Calculated properties

## Co3PtSi4 (R3)
GFN1-xTB (tight binding) results
lowest optical phonon frequency at Γ (imaginary shown as negative): 93.05 cm⁻¹

## zinc-blende FeN (F-43m), +2.4% biaxial strain in the (001) plane, other dimensions held
PET-MAD-S 1.6 (machine-learned potential) results
lowest optical phonon frequency at Γ (imaginary shown as negative): 618.6 cm⁻¹

## Sn2S3Se (Cm), (100) in-plane biaxial strain of +1.5%
PBE+D3(BJ) results
lowest optical phonon frequency at Γ (imaginary shown as negative): 65.45 cm⁻¹

## Au2PdSn (Fm-3m)
MACE-MPA-0 (machine-learned potential) results
lowest optical phonon frequency at Γ (imaginary shown as negative): 81.29 cm⁻¹

## CaHgSb (P-62m)
MACE-MPA-0 (machine-learned potential) results
lowest optical phonon frequency at Γ (imaginary shown as negative): -28.14 cm⁻¹

## CdHgTe2 (P3m1), at 1 gigapascals
PBE results
lowest optical phonon frequency at Γ (imaginary shown as negative): 23.05 cm⁻¹

## HfZr3S8 (P-43m)
MACE-MPA-0 (machine-learned potential) results
lowest optical phonon frequency at Γ (imaginary shown as negative): 11.34 cm⁻¹

## tetragonal LaOCl (P4/nmm)
PBEsol results
lowest optical phonon frequency at Γ (imaginary shown as negative): 115.0 cm⁻¹
average high-frequency dielectric constant: 4.478
static refractive index n(0) averaged over directions: 2.116
Δn (n_e − n_o): -0.051

## Si3Ge13 (P3m1)
PET-OMat-S (machine-learned potential) results
lowest optical phonon frequency at Γ (imaginary shown as negative): 33.85 cm⁻¹

## SiO2 (P6422), +3% biaxial strain in the (0001) plane
PET-OMat-S (machine-learned potential) results
lowest optical phonon frequency at Γ (imaginary shown as negative): -75.00 cm⁻¹

## K3Ta2NbSe9 (P4/mmm)
MACE-MPA-0 (machine-learned potential) results
lowest optical phonon frequency at Γ (imaginary shown as negative): -66.61 cm⁻¹

## NiZnPb2 (P-3m1)
PET-OMat-S (machine-learned potential) results
lowest optical phonon frequency at Γ (imaginary shown as negative): 78.56 cm⁻¹

## PtCuAl2 (P4mm)
EAM (force field) results
remark: doubtful: it relaxed to a cell whose proportions differ from the given one's by over 8%
lowest optical phonon frequency at Γ (imaginary shown as negative): 107.1 cm⁻¹

## NaTiO3 (P4mm)
PBEsol results
lowest optical phonon frequency at Γ (imaginary shown as negative): 95.37 cm⁻¹

## Ti2TaMoAl12 (P4/mmm)
PET-OMat-S (machine-learned potential) results
lowest optical phonon frequency at Γ (imaginary shown as negative): 72.67 cm⁻¹

## antifluorite Mg2Sn
LDA results
lowest optical phonon frequency at Γ (imaginary shown as negative): 196.4 cm⁻¹

## CdPbSeTe (P3m1)
PET-MAD-S 1.6 (machine-learned potential) results
lowest optical phonon frequency at Γ (imaginary shown as negative): 19.67 cm⁻¹

## Sn2GeSiO8 (Cmmm), -1.5% biaxial strain in the (010) plane, other dimensions held
PBEsol results
lowest optical phonon frequency at Γ (imaginary shown as negative): 91.83 cm⁻¹
average high-frequency dielectric constant: 4.176
static refractive index n(0) averaged over directions: 2.043

## ScInAlN3 (P-3m1)
PBE results
lowest optical phonon frequency at Γ (imaginary shown as negative): 81.55 cm⁻¹
average high-frequency dielectric constant: 8.762
static refractive index n(0) averaged over directions: 2.960

## HfCo2 (Fd-3m), at 3 GPa
PBE results
lowest optical phonon frequency at Γ (imaginary shown as negative): 104.0 cm⁻¹

## ZnAl2O4 (Pnma)
MACE-MPA-0 (machine-learned potential) results
lowest optical phonon frequency at Γ (imaginary shown as negative): -81.71 cm⁻¹

## beta-GaS (P63/mmc)
PBE+D3(BJ) results
lowest optical phonon frequency at Γ (imaginary shown as negative): 20.89 cm⁻¹
average high-frequency dielectric constant: 6.499
static refractive index n(0) averaged over directions: 2.549
observed: electronic permittivity = 6.54 (beta, hexagonal layered, single crystal, in the basal plane, 300 K, refractive index dispersion from transmission and reflection), refractive index = 2.715 (at 633 nm)

## MgZnO2 (Cmmm), +1.6% biaxial strain in the (001) plane
PBE+D3 results
lowest optical phonon frequency at Γ (imaginary shown as negative): 45.35 cm⁻¹

## GeIn2Sb2Te7 (P3m1)
rVV10 results
lowest optical phonon frequency at Γ (imaginary shown as negative): -32.66 cm⁻¹